Computed values

With OFR2, we obtain for a neutral Zr vacancy in ZrSn2Se6 [P-3m1] (36-atom cell, from the pure elements) (remark: doubtful: it includes the strain energy of another functional's geometry) an energy of formation of 6.80 eV.

Calculations on a hafnium substitutional on tantalum in VTaO4 [I41md] (1 in 6) with r²SCAN+rVV10 yield a calculated HOMO-LUMO energy gap ΔE_HL of 0.000 eV.

Calculations on Pd2AuBi4 (10-11) [R-3m] (11.8 Å film) with DFT (r2SCAN) yield a surface energy of 0.48 J m-2.

With hybrid DFT (HSE06), we obtain for a bromine substitutional on chlorine in MgInCl3 [Pm-3m] (1 in 24) (remark: doubtful: the cell's symmetry or starting geometry may have kept it from a lower structure) a calculated largest spacing between adjacent energy levels near the Fermi level of 4.260 eV and a calculated HOMO-LUMO energy gap ΔE_HL of 4.260 eV.

Calculations on a (010) surface slab of Hf2ZrIn3 (about 13 Å thick ({110} on the underlying tetragonal axes), with Cd for the outermost In) with DFT (r2SCAN) yield a N(E) within ~0.2 eV of E_F of 0.803 states/eV per atom.

With DD-RSH-CAM, we obtain for MgGa2SnN4 [Pmm2] a calculated bandgap of 1.84 eV.

With B3PW91, we obtain for MgZnMo2O8 [P2] a calculated bandgap of 4.20 eV.

With MS-PBEl, we obtain for LuSF [R-3m] a calculated minimum direct band gap of 3.582 eV.

Calculations on BaBi2O4 [C2/m] with rev-vdW-DF2 yield a heat of formation of -1.87 eV atom⁻¹.

With DFT (PBEsol), we obtain for ScAgZn2 [F-43m] a volume of 16.2 Å³ per atom.

With DFT (PBEsol), we obtain for Cu3SnSb [P21/m] a volumetric mass density of 8.598 g/cm³, a ⟨d_NN⟩ of 2.587 angstrom, an a-axis lattice constant of 5.495 angstrom, a cell length b of 4.032 angstrom, a cell length c of 7.614 angstrom and a lattice angle β of the conventional cell of 99.27 degrees.

With DFT (LDA), we obtain for a neutral Sc-on-Y antisite (site 3 of 4) in Y4ScSe7 [Cm] (36-atom cell, from the pure elements) (remark: doubtful: it includes the strain energy of another functional's geometry) an energy of formation of 1.00 eV.

With HISS, we obtain for Zn2Si2P3Sb [C2] a Hill shear modulus of 55.55 GPa, a Hill-averaged Young's modulus of 137.4 GPa, a Poisson's ratio (Hill) of 0.237, a longitudinal sound speed in the polycrystalline material of 6.314 km/s, a polycrystalline transverse sound velocity of 3.709 km/s and an elastic Debye temperature θ_D of 446.2 K.

With DFT (r2SCAN), we obtain for Pt4NiGa (100) [Cmmm] (7.8 Å film) a N(E) within ~0.2 eV of E_F of 0.755 states/eV per atom, an electron spin polarization in an energy window around E_F of -37.55 % and a max. atomic spin moment m_s of 0.968 μB.

Calculations on the (001) surface of MgCo4Ge6 [I-42m] (12.9 Å film) with hybrid DFT (HSE06) yield a work function of 5.01 eV.

With r²SCAN+SOC, we obtain for Pb substituting for Mg in Mg2Si [Fm-3m] (1 in 16) (remark: doubtful: it includes the strain energy of another functional's geometry) a substitutional energy of 1.61 eV.

Calculations on a cadmium substitutional on gold (6-fold site) in Ca2Au9Sn [C2/m] (1 in 27) with optB88-vdW (remark: doubtful: it includes the strain energy of another functional's geometry) yield a substitutional energy of 0.35 eV.

Calculations on an ultrathin sheet of Sn3Pt2S10 [C2/m] (2 layers) with HSE06+D3(BJ) yield a calculated minimum direct band gap of 2.467 eV and a m_h* (harmonic average over directions) of 1.314 mₑ.

Calculations on MgV2ZrO6 [R3] with hybrid DFT (HSE06) (remark: doubtful) yield a calculated largest spacing between adjacent energy levels near the Fermi level of 2.250 eV.

With hybrid DFT (HSE06), we obtain for BaIn2Te4 [I422] a calculated minimum direct band gap of 1.968 eV.

With DFT (r2SCAN), we obtain for the (100) surface of AgInS2 [Pna21] (7.0 Å film) a calculated minimum direct band gap of 1.614 eV. Experiment gives bulk AgInS2 (Pna21) a band gap of 1.98 eV (300 K, polarized electroreflectance).

Calculations on an iodine substitutional on selenium (site 3 of 4) in Cd2ZnSSe2 [Pm] (1 in 8) with r²SCAN+D3(BJ)+SOC (remark: doubtful: it includes the strain energy of another functional's geometry) yield a substitutional energy of 1.44 eV.

With DFT (PBEsol), we obtain for Fe3CoPtNi3 [P4mm] a N(E) within ~0.4 eV of E_F of 1.015 states/eV per atom, an electron spin polarization in an energy window around E_F of -27.30 % and a max. atomic spin moment m_s of 2.684 μB.

With hybrid DFT (HSE06), we obtain for Ag2Cr2TiSe6 [P-31m] a max. atomic spin moment m_s of 3.160 μB.

Calculations on Rh substituting for Ni (site 1 of 2) in Mg2Ni3O8 [C2/m] (1 in 6) with DFT (PBEsol) yield a net spin magnetization integrated over the cell of 0.991 μB and a max. atomic spin moment m_s of 0.477 μB.

Calculations on a lead substitutional on arsenic in PdAsO4 [I41md] (1 in 6) with DFT (r2SCAN) yield a substitutional energy of 0.78 eV.

Calculations on a neutral vacancy on the germanium sublattice (site 2 of 3) in SnGe7 [R3] (32-atom cell) with DFT (r2SCAN) yield a N(E) within ~0.4 eV of E_F of 0.241 states/eV per atom.

Calculations on a neutral O vacancy in Ba3MgO [Pm-3m] (40-atom cell) with v2-sregTM yield a N(E) within ~0.4 eV of E_F of 1.056 states/eV per atom.

With DFT (r2SCAN), we obtain for Ni3Au2In2 [R-3m] a N(E) within ~0.4 eV of E_F of 0.566 states/eV per atom.

With SCAN, we obtain for Tl2HgSnTe4 [I-42m] (remark: doubtful: it includes the strain energy of another functional's geometry) a heat of formation of -0.23 eV atom⁻¹.

Calculations on a nickel substitutional on gallium in chalcopyrite CGSe (1 in 10) with hybrid DFT (HSE06) (remark: doubtful: differences from other cells or methods may come from unequal k-meshes, smearings or other settings) yield a net spin magnetization integrated over the cell of 3 μB.

Calculations on a neutral vacancy on the copper sublattice in BaCuAs [P213] (24-atom cell) with DFT (r2SCAN) yield an average outward displacement of the defect's nearest neighbors of 0.094 angstrom and a max. displacement of host atoms of 0.218 angstrom.